At the r2SCAN+rVV10 level, intermetallic CaIrGa₆ (space group P4/mmm, tetragonal) shows a mean density of states in a window of roughly ±0.2 eV centred on EF of 0.320 states/eV per atom.

According to rVV10, C₄H₅BrIN₃ (space group P1̄, triclinic) has a volume of 14 Å³/atom.

According to OFR2, TaIr (space group Pm-3m) has a formation enthalpy of -0.3 eV atom⁻¹.

At the BLYP level, eta2-AlCu (ε_biax = +1.5% in the (001) plane) shows a mean density of states in a window of roughly ±0.2 eV centred on EF of 0.222 states/eV per atom, a strain-induced change in total energy of 3.928 meV/atom and an average in-plane stress (tensile positive) of 2.742 GPa.

At the r²SCAN level, GeSTe₄Zn₄ (space group I4mm, tetragonal) shows a formation enthalpy of -0.3 eV atom⁻¹.

At the r²SCAN level, intermetallic Ti₃Ni₂Ga₃ (space group P6̄2m, hexagonal) shows a formation enthalpy of -0.5 eV atom⁻¹.

According to GGA-PBEsol, COSc₂ (space group R3̄m, rhombohedral) has a conduction-band effective mass of 0.40 mₑ.

According to r2SCAN+SOC, L12 Fe₃Ga (space group Pm3̄m, cubic) (-0.75% [111] uniaxial strain) has a mean density of states in a window of roughly ±0.2 eV centred on EF of 0.379 states/eV per atom, a maximum spin magnetic moment on a single atom of 2.505 μ_B and a maximum magnitude of the site-projected orbital moment of 0.045 μ_B. Measurements on unstrained Fe3Ga (Fm-3m) find an ordered moment of 2.18 μB (for Fe, 298 K, site D).

At the rev-vdW-DF2 level, CdI2-type Te₂V (ε_biax = +3% in the (0001) plane) shows a lattice parameter along the a axis of 3.725 angstrom, a cell length c of 6.349 angstrom, a calculated density of 6.662 g/cm^3, a mean nearest-neighbour (NN) spacing of 2.713 angstrom, a min. Te–1NN distance of 2.713 angstrom and a longest Te–neighbour distance in the first coordination sphere of 2.713 angstrom. Measurements on unstrained Te2V (CdI2 type, P-3m1) find a = 3.689, c = 6.405 Å.

At the PBEsol+DMFT level, the manganese oxide Mn₆O (space group P3̄1m, trigonal) shows a long-time d-shell moment in the paramagnet (maximum over sites) of 0.636 μ_B, a largest instantaneous d-shell moment m_inst of 2.175 μ_B and a quasiparticle mass enhancement 1/Z of 1.834.

According to MACE-MPA-0 (machine-learned potential), the manganese aluminum lead oxide MnAl₂PbO₆ (space group R3, rhombohedral) (remark: not the ground state) has a volume of 11 Å³/atom.

According to EAM (force field), intermetallic NiAl (space group R3̄m, rhombohedral) has an elastic constant C44 of 57.98 GPa, a Poisson's ratio (Voigt–Reuss–Hill average) of 0.322, a polycrystalline longitudinal elastic wave velocity vl of 6.313 km s⁻¹, a polycrystalline transverse sound velocity of 3.238 km s⁻¹ and a Debye characteristic temperature from elastic data of 468.6 K. When NiAl (Pm-3m) is measured, the Poisson's ratio is 0.31 (single crystal, aggregate average of measured single-crystal constants).

At the r²SCAN level, La4Pd3Rh (space group Cm) (Cm order) shows a volume of 25 Å³/atom.

According to GGA-PBEsol, FeIS₂ (space group C2/m, monoclinic) has an avg. NN distance at the S site (4 neighbors) of 2.362 angstrom.

According to MACE-MPA-0 (machine-learned potential), GeInSb (space group P6₃mc, hexagonal) has a lowest optical-branch frequency at the BZ center (negative for an imaginary mode) of 39.96 1/cm.

According to GGA-PBEsol, the rubidium silver bismuth bromide Rb₂AgBiBr₆ (space group Fm3̄m, cubic) ([111] axis strained by +2%, remaining dimensions unchanged) has a strain-induced change in total energy of 1.302 meV/atom and a stress along the uniaxial loading direction (positive for tension) of 0.658 GPa.

At the vdW-DF2 level, the silver tin antimonide AgSnSb (space group P3m1, trigonal) (ε_biax = +0.5% in the (0001) plane) shows a volume of 30 Å³/atom.

According to r2SCAN+rVV10, As₂Ga₂S₃Te₃ (space group R3m, rhombohedral) (ε_biax = +0.5% in the (0001) plane) has a lattice parameter along the a axis of 3.799 angstrom, a cell length c of 56.25 angstrom, a calculated density of 5.444 g/cm^3, a mean nearest-neighbour (NN) spacing of 2.652 angstrom, a min. S–1NN distance of 2.451 angstrom and a longest S–neighbour distance in the first coordination sphere of 2.779 angstrom.

According to DFT-LDA, Ag₂O₄SiZn (space group I4̄, tetragonal) (remark: doubtful: it includes the strain energy of another functional's geometry) has a formation enthalpy of -1.6 eV atom⁻¹.

At the r²SCAN level, Ti2S3 (space group R-3) (-1.5% uniaxial strain along [11-20]) shows a mean density of states in a window of roughly ±0.2 eV centred on EF of 0.576 states/eV per atom, a strain-induced change in total energy of 1.745 meV/atom and a stress along the uniaxial loading direction (positive for tension) of -2.213 GPa.

According to GGA-PBEsol, intermetallic MnCo₃ (space group P4/mmm, tetragonal) (remark: doubtful) has a mean density of states in a window of roughly ±0.2 eV centred on EF of 1.424 states/eV per atom.

At the HSE level, Co4NiPt4Cu (space group Cm) (at 1.5 GPa) shows a mean density of states in a window of roughly ±0.2 eV centred on EF of 0.339 states/eV per atom, a spin polarisation in the vicinity of the Fermi level of -20.79 % and a maximum spin magnetic moment on a single atom of 2.301 μ_B.

According to PET-OMat-S (machine-learned potential), the silver chromium hydride Ag₃CrH₆ (space group C2/m, monoclinic) (remark: doubtful: it relaxed to a cell whose proportions differ from the given one's by over 8%) has a volume of 10 Å³/atom.

According to HISS, Zr3Te (space group I-4) has a calculated band gap of 0.0 eV.